DFT results

PtNi2Co8 (C2/m, no. 12) was studied in r2SCAN, where its mean atomic volume equals 11.2 Å^3/atom. Al3Ni2Ta (P4/mmm, no. 123) was studied in r2SCAN, where its mean atomic volume equals 13.3 Å^3/atom. SnPbGe10S2Se10 (Cm) was studied in PBEsol (remark: doubtful: it relaxed to a cell whose proportions differ from the given one's by over 8%), where its mean atomic volume equals 22.4 Å^3/atom. Within HSE06, Na2CdSTe (P3m1) is found to have a mean atomic volume of 26.6 Å^3/atom. CoNbGe (F-43m, no. 216) was studied in HSE06, where its mean atomic volume equals 14.9 Å^3/atom. Within r2SCAN, Rb2NaCrF6 (Fm-3m) is found to have a mean atomic volume of 14.8 Å^3/atom. In the lab, it shows a volume of 14.91 Å³/atom (diffraction). Within r2SCAN+rVV10, Au5Ta (C2/m, no. 12) is found to have a mean atomic volume of 17.3 Å^3/atom. HgAu2O4 (I41/a, no. 88) was studied in MACE-MPA-0 (machine-learned potential), where its mean atomic volume equals 14.0 Å^3/atom. Within PET-MAD-S 1.6 (machine-learned potential), ZnMg4Ca2 (R-3m, no. 166) is found to have a mean atomic volume of 25.5 Å^3/atom. Within MACE-MPA-0 (machine-learned potential), Y6As5Bi (C2/m) is found to have a mean atomic volume of 26.0 Å^3/atom. Within PET-MAD-S 1.6 (machine-learned potential), Ru5Zr4Sc (P4/mmm, no. 123) is found to have a mean atomic volume of 17.3 Å^3/atom. Within SevenNet-0 (machine-learned potential), Pd3CuO (Pm-3m) is found to have a mean atomic volume of 13.4 Å^3/atom. Within rigid-ion Morse (force field), β-tridymite SiO2 (P63/mmc) is found to have a mean atomic volume of 17.0 Å^3/atom. Measurements on it find a volume of 15.23 Å³/atom (diffraction). Sr6AgMg (Fmmm) was studied in PBEsol (remark: doubtful: it relaxed to a cell whose proportions differ from the given one's by over 8%), where its mean atomic volume equals 41.6 Å^3/atom. Within PBEsol, V2ZrCaO8 (I-4m2, no. 119) is found to have a mean atomic volume of 12.5 Å^3/atom. PtTiZrHfS8 (P2/m, no. 10) was studied in r2SCAN+rVV10, where its mean atomic volume equals 20.9 Å^3/atom.